Simulation summary

Sn (Pm-3m)
functional: WC
density of states within about 0.2 eV of the Fermi level: 0.588 states/eV per atom
mean Fermi velocity: 13.32 10⁵ m/s

TiZrCa2O6 (P4/mmm)
functional: r2SCAN+rVV10
elastic constant C33: 363.9 GPa
elastic constant C44: 82.15 GPa

AgLi3 (Fm-3m)
functional: PBE+SOC
density of states within about 0.2 eV of the Fermi level: 0.363 states/eV per atom
mean Fermi velocity: 7.403 10⁵ m/s

MoWN3F3 (Cm), (100) in-plane biaxial strain of +1.2%
functional: DFT-PBEsol
density of states within about 0.2 eV of the Fermi level: 0.387 states/eV per atom
energy relative to the unstrained cell: 2.989 meV/atom
mean in-plane stress, positive in tension: 2.991 GPa

ZnCa2N2 (I4/mmm), (001) in-plane biaxial strain of +1.6%
functional: HSE06@PBE
computed band gap: 1.90 eV
observed: unstrained ZnCa2N2 (crystalline ZnCa2N2, I4/mmm): band gap = 1.6 eV (powder)

w-BAs
functional: DFT-PBEsol
static dielectric constant: 9.8

MoNbS4 (Pm)
functional: optB88-vdW
volume: 19.0 Å³/atom

A15 PtMo3 (Pm-3n), (111) in-plane biaxial strain of -1%
functional: EAM (force field)
volume: 15.9 Å³/atom
observed: unstrained PtMo3 (Pm-3n): volume = 15.50 Å³/atom (diffraction)